DFT results

CaInP [P3m1]; BLYP+D3 (remark: without LO-TO splitting); highest zone-center phonon: 229 cm⁻¹
Sn2OFBr [Cmme], +1.8% shear strain between [010] and [001]; r²SCAN+D3(BJ)-ATM (remark: without LO-TO splitting); highest zone-center phonon: 430 cm⁻¹
Al2Fe3Sn [P4/mmm, No. 123]; HSE06 hybrid DFT (remark: doubtful; without LO-TO splitting); highest zone-center phonon: 296 cm⁻¹
RbKH2I4 [I222]; GGA-PBEsol (remark: without LO-TO splitting); highest zone-center phonon: 896 cm⁻¹
MnPt5 [Cmmm, No. 65], +2% biaxial strain parallel to (010), zero out-of-plane strain; r2SCAN meta-GGA (remark: without LO-TO splitting); highest zone-center phonon: 198 cm⁻¹
ordered SnS1.75Se0.25 [R3m, No. 160], external pressure of 6 GPa; r2SCAN meta-GGA (remark: without LO-TO splitting); highest zone-center phonon: 341 cm⁻¹
C40 CrSi2 [P6222], -2% biaxial strain in the (0001) plane; BLYP (remark: without LO-TO splitting); highest zone-center phonon: 435 cm⁻¹; vs observed: unstrained CrSi2 (P6422): highest zone-centre phonon = 456 cm⁻¹ (single crystal, 295 K, circularly polarised Raman)
ScCo2Pb [Fm-3m]; SevenNet-l3i5 (machine-learned potential) (remark: without LO-TO splitting); highest zone-center phonon: 196 cm⁻¹
Br6Mo [R-3, No. 148], external pressure of 8 GPa; rVV10 (remark: without LO-TO splitting); highest zone-center phonon: 246 cm⁻¹
Bi6Ca4O13 [Amm2, No. 38], external pressure of 10 GPa; HSE06 hybrid DFT (remark: without LO-TO splitting); highest zone-center phonon: 731 cm⁻¹
InK2LiSeTe [I2_12_12_1, No. 24]; HSE06 hybrid DFT (remark: without LO-TO splitting); highest zone-center phonon: 332 cm⁻¹
ordered CdSnS0.5Se1.5 [P3m1, No. 156]; r2SCAN meta-GGA (remark: without LO-TO splitting); highest zone-center phonon: 238 cm⁻¹
As4IKO6 [P6/mmm, No. 191]; GGA-PBEsol (remark: without LO-TO splitting); highest zone-center phonon: 768 cm⁻¹
ordered Hf0.5Ti0.5As0.5P0.5 [P-6m2, No. 187]; MACE-MPA-0 (machine-learned potential) (remark: without LO-TO splitting); highest zone-center phonon: 324 cm⁻¹
AgAl4Au4Sr2Zn [C2/m, No. 12]; r2SCAN meta-GGA (remark: without LO-TO splitting); highest zone-center phonon: 300 cm⁻¹
Zr2In [I4/mmm]; DFT-LDA (remark: without LO-TO splitting); highest zone-center phonon: 180 cm⁻¹
CdSrZn [P4/nmm, No. 129]; r2SCAN meta-GGA (remark: without LO-TO splitting); highest zone-center phonon: 135 cm⁻¹
Cu3PtNi2 [P3m1]; r2SCAN meta-GGA (remark: without LO-TO splitting); highest zone-center phonon: 283 cm⁻¹
Ni3Sn4 [C2/m, No. 12], shear strain of +2.4% between the [010] and [100] directions; GGA-PBEsol (remark: without LO-TO splitting); highest zone-center phonon: 247 cm⁻¹
CoGe2 [Cmce]; PET-OMat-S (machine-learned potential) (remark: without LO-TO splitting); highest zone-center phonon: 273 cm⁻¹
Mg2Cd2HgSeTe4 [Cm], -1% biaxial strain in the (010) plane; r2SCAN meta-GGA (remark: without LO-TO splitting); highest zone-center phonon: 285 cm⁻¹
Cl4Cs2Yb [I4/mmm, No. 139], (001) plane strained biaxially by -0.75%; GGA-PBEsol (remark: without LO-TO splitting); highest zone-center phonon: 265 cm⁻¹
ordered Hg0.75Zn0.25S0.75Te0.25 [R3m, No. 160]; GGA-PBEsol (remark: without LO-TO splitting); highest zone-center phonon: 277 cm⁻¹
ordered Cd0.5Hg0.5S [P-4m2, No. 115], external pressure of 4 GPa; CHGNet 0.3.0 (machine-learned potential) (remark: without LO-TO splitting); highest zone-center phonon: 308 cm⁻¹
La2MgO6Zr [R-3, No. 148]; B3LYP (remark: without LO-TO splitting); highest zone-center phonon: 692 cm⁻¹
SnSb2Te4 [R-3m], -1% uniaxial strain along [1-100]; r²SCAN+rVV10 (remark: without LO-TO splitting); highest zone-center phonon: 170 cm⁻¹; vs observed: unstrained SnSb2Te4 (rhombohedral septuple-layer, R-3m): highest zone-centre phonon = 162.4 cm⁻¹ (single crystal, 300 K, Raman)
Zr3S2SeTe3 [R3]; rVV10 (remark: without LO-TO splitting); highest zone-center phonon: 276 cm⁻¹
B2 MnPd [Pm-3m], +2% biaxial strain in the (110) plane, other dimensions held; PET-OMat-S (machine-learned potential) (remark: not the ground state; without LO-TO splitting); highest zone-center phonon: 183 cm⁻¹
ordered GaAlTe1.5Se1.5 [Cm, No. 8], same cell size and shape as Ga2Al2Te3S3; rVV10 (remark: without LO-TO splitting); highest zone-center phonon: 305 cm⁻¹
Al2Hf3Zn [P4/mmm, No. 123]; PET-MAD-S 1.6 (machine-learned potential) (remark: without LO-TO splitting); highest zone-center phonon: 304 cm⁻¹
AlO4Ta [I4_1md, No. 109]; r2SCAN meta-GGA (remark: without LO-TO splitting); highest zone-center phonon: 891 cm⁻¹
Be3Zn3S4Te2 [P3m1]; GGA-PBEsol (remark: without LO-TO splitting); highest zone-center phonon: 618 cm⁻¹